tetragonal CeSF (P4/nmm, No. 129) | GGA-PBEsol | density of states within about 0.2 eV of the Fermi energy 2.317 states/eV per atom | spin polarisation in the vicinity of the Fermi level 95.61 % | maximum local spin moment 0.867 Bohr magnetons
rhombohedral MoMn<sub>2</sub>N (R3m, No. 160), under biaxial strain of +1% in the (11-20) plane | r²SCAN (remark: doubtful) | strain energy per atom 2.362 meV per atom | half-trace of the in-plane stress tensor (compression negative) 3.255 GPa
orthorhombic Ti<sub>2</sub>W<sub>3</sub>Ta<sub>3</sub> (Immm, No. 71), external pressure of 12 GPa | HSE | average volume per atom 16.0 A^3/atom
hexagonal AgCdCO<sub>3</sub>H (P-6m2, No. 187) | SevenNet-0+D3(BJ) (machine-learned potential) | formation energy -0.69 eV atom⁻¹
EuAg2Si2 (I4/mmm), -0.8% biaxial strain in the (110) plane | GGA-PBEsol | cell parameter a 4.208 Å | unit cell dimension c 10.42 Å | ρ<sub>calc</sub> 7.627 g/cm3 | ⟨d<sub>NN</sub>⟩ 2.576 Å | distance from europium to the closest atom in its first coordination shell 3.167 Å | longest Eu–neighbour distance in the first coordination sphere 3.349 Å; vs observed: unstrained EuAg2Si2 (I4/mmm): a = 4.309, c = 10.49 Å (diffraction)
tetragonal AlPd<sub>6</sub>Ta (P4/mmm, No. 123), under uniaxial strain of -1% in the [001] direction | SG4 | average volume per atom 14.5 A^3/atom
hexagonal NbSe (P6<sub>3</sub>/mmc, No. 194) | GGA-PBEsol | compression modulus 166 GPa
cubic VAg<sub>3</sub>NaTe<sub>4</sub> (P-43m, No. 215) | SevenNet-l3i5 (machine-learned potential) | average volume per atom 32.5 A^3/atom
columbite-type SnO<sub>2</sub>, under biaxial strain of -4.5% in the (100) plane | r²SCAN | average volume per atom 11.4 A^3/atom; vs observed: unstrained SnO2 (P42/mnm): volume = 11.97 Å³/atom (diffraction)
rhombohedral TaLaP<sub>2</sub> (R-3m, No. 166) | PET-MAD-S 1.6 (machine-learned potential) | compression modulus 116 GPa
Sr2CaLaNi8 (R3m), at 4 GPa | GGA-PBEsol | average volume per atom 15.1 A^3/atom
monoclinic Cu<sub>3</sub>SbSe<sub>4</sub> (Pc, No. 7) | SCAN+rVV10 (remark: doubtful: it includes the strain energy of another functional's geometry) | formation energy -0.13 eV atom⁻¹; vs observed: Cu3SbSe4 (I-42m): formation enthalpy = -178 kJ/mol (at 298 K, by electromotive force measurements)
Hf2Ga2C (R-3m) | PET-MAD-S 1.6 (machine-learned potential) | formation energy -0.66 eV atom⁻¹
tetragonal AgNi<sub>3</sub>Ir<sub>4</sub> (P-4m2, No. 115) | r²SCAN | formation energy 0.17 eV atom⁻¹
tetragonal BiLa<sub>2</sub>As (P4/mmm, No. 123), external pressure of 1.5 GPa | SCAN+rVV10 | density of states within about 0.2 eV of the Fermi energy 0.085 states/eV per atom
CdBr2, sheet, +2% uniaxial strain in its plane, at right angles to a shortest lattice vector | GGA-PBEsol | strain energy per atom 1.277 meV per atom | uniaxial stress (tension positive) 0.495 N/m